Simulation summary

[HISS+SOC] Nb2WMoC4 (Cm): electronic DOS in a window of about ±0.2 eV centered on the Fermi energy = 0.294 states/eV per atom
[r2SCAN] barium iron tantalate (Ba₂FeTaO₆) (Fm-3m), cell parameters taken from Ba₂AlTaO₆: magnetic moment = 0.50 μB per atom
[HISS+SOC] La2C2P4ClF (Pm): computed Eg^dir = 1.038 eV, harmonic average of the effective mass of holes over crystal directions = 0.304 m_e
[PBEsol] thortveitite-type scandium disilicate: cell volume per atom = 11.5 Å^3/atom; vs lab value: volume = 11.47 Å³/atom (diffraction)
[PBEsol] NaCdGaTe₃ (Cm): formation energy = -0.44 eV per atom
[HSE06] Sr₂ZnO₂Br₂ (C2/m): computed bandgap = 5.11 eV
[SevenNet-0 (machine-learned potential)] SrAu2Ga (R-3m) (remark: without LO-TO splitting): highest phonon wavenumber at q = 0 (without LO–TO splitting) = 131 cm^-1
[EAM (force field)] AlPtCu₄ (F-43m) (remark: without LO-TO splitting): highest phonon wavenumber at q = 0 (without LO–TO splitting) = 402 cm^-1
[PET-OMAD-S (machine-learned potential)] Ba₄PTe₂I (I4/mmm): cell volume per atom = 40.6 Å^3/atom
[r2SCAN] ordered Hg₀.₂₅Cd₀.₇₅S₀.₅Te₀.₅ (P3m1), cell parameters taken from HgZn₃S₂Te₂: lowest Γ-point phonon frequency excluding acoustic modes (imaginary reported as negative) = -31.31 cm^-1
[r2SCAN] MgSi₂ (R-3m), cell parameters taken from MgGe₂: phonon-limited basal-plane resistivity at 300 K = 54.55 uOhm cm, ρc (phonon-limited, 300 K) = 27.78 uOhm cm, electron-phonon coupling constant λ = 0.646, electron MFP at 300 K = 5.376 nm
[PBEsol] InGaAl2Sb4 (P3m1) (remark: without LO-TO splitting): highest phonon wavenumber at q = 0 (without LO–TO splitting) = 316 cm^-1
[PBEsol+DMFT] RhPt₃ (P4/mmm): maximum PM-phase persistent d-shell moment = 0.267 Bohr magnetons, max. d-shell μ_inst = 1.295 Bohr magnetons, mass enhancement factor = 1.112
[HSE06] Cd6S2Te3Se (Cm) (remark: doubtful: it includes the strain energy of another functional's geometry): mixing energy relative to Cd₃STe₂ and Cd₃SSe₂ in the P3m1 structure = 4.737 meV/atom
[PBEsol+DMFT] Ti₂Zn₂Sn (Cmmm): maximum PM-phase persistent d-shell moment = 0.279 Bohr magnetons, max. d-shell μ_inst = 1.733 Bohr magnetons, mass enhancement factor = 1.285
[PET-OMAD-S (machine-learned potential)] Pt2CuAu (I4/mmm): formation energy = -0.02 eV per atom
[PBEsol] In2Sc3N5 (R3m) (remark: without LO-TO splitting): highest phonon wavenumber at q = 0 (without LO–TO splitting) = 670 cm^-1
[PBEsol] Ti₃Co₂PtGe₃ (R32): incompressibility = 181 GPa
[rigid-ion Morse (force field)] delafossite copper aluminum oxide (R-3m), -2% isotropic strain within the (11-20) plane: cell volume per atom = 9.6 Å^3/atom; vs lab value: unstrained CuAlO2 (R-3m): volume = 10.04 Å³/atom (diffraction)
[r2SCAN] HfTaNi₄Si₄ (Cmmm), at a pressure of 5 GPa: longest Ta bond length in the first coordination shell = 3.027 Å, ΔV/V0 = -2.324 %
[PBEsol] strontium hexafluoroplumbate (SrPbF₆) (R-3): cell volume per atom = 13.5 Å^3/atom; vs lab value: SrPbF6 (P42/mmc): volume = 15.20 Å³/atom (diffraction)
[HSE06] PbCdSnS₃ (P3m1) (remark: doubtful: it includes the strain energy of another functional's geometry): formation energy = -0.47 eV per atom
[r²SCAN+D3(BJ)] HfZrTiSe4S2 (Cm): mean S–neighbor distance (3 nearest neighbors) = 2.498 Å, mean Se–neighbor distance (3 nearest neighbors) = 2.642 Å
[HSE06] WC-type zirconium monosulfide (P-6m2) (remark: without LO-TO splitting): highest phonon wavenumber at q = 0 (without LO–TO splitting) = 334 cm^-1